First-principles data

We ran DFT-PBEsol on delta-tungsten mononitride (P6̄m2) (+4.5% shear strain between [0001] and [1-100]) and found that its computed band gap is 0.00 eV.
When In₃Nb₅ (Cmmm) (on the lattice of Hf5In3) is calculated with DFT (LDA), the density of states within about 0.2 eV of the Fermi level is 0.912 states/eV per atom.
We ran PBEsol+D3 on Na2BrI (Imma) and found that its elastic Debye temperature is 196.0 K.
When CsPbI₃ (caesium lead triiodide) (Cmcm) is calculated with DFT-r2SCAN, the lattice constant a is 4.782 Å, the lattice constant b is 15.85 Å, the lattice constant c is 12.41 Å, the density is 5.091 g/cm³, the mean distance to the nearest neighbour is 3.375 Å and the shortest distance from Cs to its first shell of neighbours is 3.887 Å.
When Li₂MgSe₄Sn (I4̄) is calculated with rSCAN, the mean electron mass is 0.34 m_e.
We ran DFT-PBEsol on CeIr₃ (R3̄m) (-1.6% uniaxial strain along [11-20]) and found that its volume is 17.4 Å³/atom. In the lab, unstrained CeIr3 (R-3m) shows a volume of 17.65 Å³/atom (diffraction).
When AgMn₂SnTe₄ (I4̄2m) is calculated with MACE-MPA-0 (machine-learned potential), the lowest optical phonon at the zone centre (negative if imaginary) is 36.46 cm⁻¹.
We ran SevenNet-l3i5 (machine-learned potential) on Ba₂LuO₆Ru (P4/mmm) (remark: without LO-TO splitting) and found that its top optical phonon is 607 cm-1.
We ran MACE-MPA-0 (machine-learned potential) on ordered Fe₃Sn₀.₅Si₀.₅ (P4/mmm) (remark: without LO-TO splitting) and found that its top optical phonon is 323 cm-1.
We ran DFT-PBEsol on FePt (iron platinum) (R3̄m) and found that its density of states within about 0.2 eV of the Fermi level is 0.764 states/eV per atom, its mean Fermi velocity is 4.432 10⁵ m/s, its spin polarisation near the Fermi level is -49.30 %, its largest spin moment on one atom is 2.828 μB and its energy relative to the P4/mmm structure is 112.2 meV/atom. In the lab, FePt (CuAuI type, P4/mmm) shows an ordered moment of 2.8 μB (for Fe, 300 K, ordered, moment parallel to c, neutron diffraction).
When At₂ClLa (R3m) (+3% biaxial strain in the (0001) plane, other dimensions held) is calculated with r2SCAN+SOC, the computed band gap is 1.66 eV.
We ran DFT-r2SCAN on PbS₄Sn₂Zn (P4mm) and found that its computed band gap is 0.00 eV.
When AlGa₂P₃ (C222) is calculated with M11, the computed smallest direct gap is 6.212 eV.
When Ba2HgSbBi (Cmc21) (-1.5% biaxial strain in the (001) plane) is calculated with SevenNet-l3i5 (machine-learned potential), the volume is 40.4 Å³/atom.
We ran SevenNet-l3i5 (machine-learned potential) on MoNi2Si2 (I4/mmm) (remark: without LO-TO splitting) and found that its top optical phonon is 599 cm-1.
We ran DFT-r2SCAN on SrAg6Sn2 (P4/mmm) and found that its energy of formation is -0.18 eV/atom.